Calculated properties

1. CoSn₂ (I4/mcm): GGA-PBEsol volume per atom 18 Å³/atom; vs measured: volume = 18.42 Å³/atom (diffraction)
2. W₄MoC₅ (P6̄m2): PET-OMAD-S (machine-learned potential) G_VRH 247.1 GPa, polycrystalline Young's modulus (Hill) 603.0 GPa, elastic constant C11 633.5 GPa, elastic constant C12 185.7 GPa, elastic constant C13 198.8 GPa, elastic constant C33 824.3 GPa
3. In2Ga3P2Sb3 (Cm): r2SCAN+D3(BJ)-ATM volume per atom 27 Å³/atom
4. CoRh₂Se₃S (R3̄m): SevenNet-0 (machine-learned potential) formation energy per atom -0.4 eV/atom
5. Co₃Ni₄ (I4/mmm), Zn dopant on a Co site (next to 4 Co and 8 Ni), 6.67% Zn: GGA-PBEsol near-Fermi-level density of states (DOS, window half-width ≈ 0.4 eV) 1.175 states/eV per atom, spin polarization near EF -61.04 %, net μ_spin per cell 34.42 Bohr magnetons, max. atomic spin moment ms 1.681 Bohr magnetons
6. Sn₄GeSi₃ (Amm2): HSE12s computed largest eigenvalue gap in the neighborhood of the Fermi level 0.539 eV, computed highest occupied to lowest unoccupied eigenvalue gap 0.539 eV
7. Ni2Mo3O8 (P63mc), Nb substituting for Mo, 1 in 6: PBEsol+U max. atomic spin moment ms 1.804 Bohr magnetons
8. HfRuNiZn (Pmmm), Fe dopant on a Ni site, 1 in 8: r2SCAN+rVV10 near-Fermi-level density of states (DOS, window half-width ≈ 0.4 eV) 0.289 states/eV per atom, spin polarization near EF -18.60 %, net μ_spin per cell 1.753 Bohr magnetons, max. atomic spin moment ms 2.280 Bohr magnetons
9. ScMnGe(101̄0) surface (P6̄2m), 5.6 Å film: HSE (remark: doubtful) workfunction 3.3 eV
10. B2 LaTl(1 1 0) surface, 8.3 Å film: r2SCAN+SOC (remark: doubtful: it includes the strain energy of another functional's geometry) E_surf 0.8 J m-2
11. UAuSb₂ (P4/nmm): rVV10 near-Fermi-level density of states (DOS, window half-width ≈ 0.4 eV) 1.357 states/eV per atom, max. atomic spin moment ms 2.166 Bohr magnetons
12. La₂Fe₂Al₂C (C2/m): GGA-PBEsol volume per atom 18 Å³/atom